DFT results

formula, symmetry, case, theory, remark, result, expt.
C1 Hf2 N2 Zr1, P3m1, "neutral antisite Hf on the Zr sublattice (HfZr), calculated in a cell of 24 atoms", PBEsol, -, mean density of states in a window of roughly ±0.4 eV centred on EF 0.279 states/eV per atom, -
Al1 As1 In1 Sb1, R3m, "substitutional Ge on the As site (GeAs), site fraction 1/7", PBE, -, mean density of states in a window of roughly ±0.4 eV centred on EF 0.131 states/eV per atom, -
Al1 Ga2 In1 O6, R3, -, r2SCAN+rVV10, -, atomic volume 10 Å³/atom, -
rock-salt CaS, -, -, PBE, -, bulk modulus B0 57 GPa, bulk modulus = 64 GPa (high-pressure equation of state)
Pd1 S1 Se1, P2₁/c, -, PBE, doubtful: it includes the strain energy of another functional's geometry, ΔHf -0.2 eV atom⁻¹, -
Mo1 S3 Se5 W3, P3m1, "substitutional Cl on the Se site (ClSe) (site 4 of 5), site fraction 1/15", MACE-MPA-0+D3(BJ) (machine-learned potential), -, substitutional energy 0.1 eV, -
TiTaSi2, Immm, "(100) surface, 5.4 Å film", PW91, doubtful: it includes the strain energy of another functional's geometry, surface formation energy 2.0 J/m², -
ordered In₀.₅Ga₀.₅Sb, P3m1, "substitutional Te on the Sb site (TeSb) (next to 3 Ga and 1 In), 25% Te-doped", PBE, -, computed highest occupied to lowest unoccupied eigenvalue gap 0.000 eV, -
I2 Mg1, -, "substitutional Cu on the Mg site (CuMg) in a sheet, site fraction 1/12", HSE06+D3(BJ), -, computed largest gap near EF 3.210 eV; computed highest occupied to lowest unoccupied eigenvalue gap 0.988 eV; net magnetic moment of the simulation cell (spin only) 1 μB; largest atomic spin magnetic moment 0.462 μB, -
TiSnS4, C2/m, "sheet, 1 layer", PBE+D3(BJ), -, electron affinity 6.3 eV, -
L11 NiCu, -, -, PBEsol, -, a 2.470 Å; length of lattice vector c 12.19 Å; ρ 9.453 g/cc; average nearest-neighbor distance ⟨dNN⟩ 2.470 Å; minimum interatomic distance 2.470 Å, -
Ge6 S7 Se1 Sn2, Cm, -, rev-vdW-DF2, -, average nearest-neighbor distance around Se (CN = 3) 2.591 Å; average nearest-neighbor distance around S (CN = 3) 2.532 Å, -
C1 Hf1 N1 Zr1, P3m1, -, PBE, -, mean density of states in a window of roughly ±0.4 eV centred on EF 0.311 states/eV per atom, -
(001)-oriented NaCl-type SrO surface, -, 12.8 Å slab, PBEsol, -, ionization potential 3.6 eV, -
SnGeO4, P21/c, -, HSE06@PBE, -, computed smallest direct gap 2.554 eV, -
Ge1 Si1 W1, I4mm, "substitutional Al on the Si site (AlSi), site fraction 1/9", PBEsol, -, substitutional energy 0.0 eV, -
B2 CoFe, Pm-3m, -, WC, -, net magnetic moment μ 2.3 Bohr magnetons per atom, saturation moment per atom = 2.5 μB (0 K)
Br2 H4 Mn1 O2, C2/m, -, r2SCAN, not the ground state, atomic volume 15 Å³/atom, -
Cd6SSe2Te3, P3m1, "neutral Cd vacancy (site 2 of 6), 36-atom cell", PBEsol, doubtful, net magnetic moment of the simulation cell (spin only) 0.352 μB; largest atomic spin magnetic moment 0.023 μB, -
baddeleyite (ZrO₂), -, -, HSE06@PBE, -, computed band gap Eg 5.6 eV, band gap = 5.5 eV
Ga3 H2 P3, R3m, "2D sheet, 1-layer-thick film", optB88-vdW, doubtful, electron affinity 2.5 eV, -
LaSi2NbO8, I-4m2, "(100) surface, 10.3 Å film", PBEsol, -, electron affinity 4.5 eV, -
(112̄0)-oriented Al3 As3 Bi1 Ga1 surface, R3m, 6.2 Å slab, r2SCAN, -, surface formation energy 0.7 J/m², -
Al4 N6 Sc1 Y1, Cm, -, PET-MAD-S 1.6 (machine-learned potential), -, shear modulus (VRH average) 121.4 GPa; modulus of elasticity (Hill average) 292.0 GPa; highest Gamma-point phonon wavenumber of the calculated cell 804.7 cm⁻¹; ΔH_mix relative to YSc₅N₆ (C2/m) and YAl₅N₆ (C2/m) 67.11 meV/atom; ν (Hill average) 0.203; vL (polycrystal) 8.509 km/s, -
thortveitite (Sc₂Si₂O₇), -, -, PW91, -, atomic volume 12 Å³/atom, volume = 11.47 Å³/atom (diffraction)
Ba3 Cd1 Ge4 Si1, Cm, -, PBEsol, -, atomic volume 27 Å³/atom, -
(100)-oriented Hg2 Te3 Zn1 surface, Imm2, 9.1 Å slab, HSE06, -, computed band gap Eg 1.5 eV, -
Mo1 Re1 S4, -, "neutral vacant Re site (VRe) in a sheet, calculated in a cell of 36 atoms", LDA, -, workfunction 5.2 eV, -
γ-GaSe, -, "2D sheet, thickness of 4 layers", PBE+D3(BJ), -, average nearest-neighbor distance ⟨dNN⟩ 2.467 Å; thickness d from the bottommost to the topmost atom 28.64 Å; average interlayer distance d 7.939 Å, -
Pt1 S2 Se2 Zr1, P3m1, "neutral antisite Se on the Pt sublattice (SePt), calculated in a cell of 24 atoms", r2SCAN+D3(BJ), -, mean density of states in a window of roughly ±0.4 eV centred on EF 0.126 states/eV per atom, -
HfZrS4, -, sheet, HSE06@PBE, -, electron affinity 4.8 eV, -
InGa4AlSb6, P3m1, "neutral Ga vacancy (site 1 of 4), 36-atom cell", PBE, doubtful, net magnetic moment of the simulation cell (spin only) 0.939 μB, -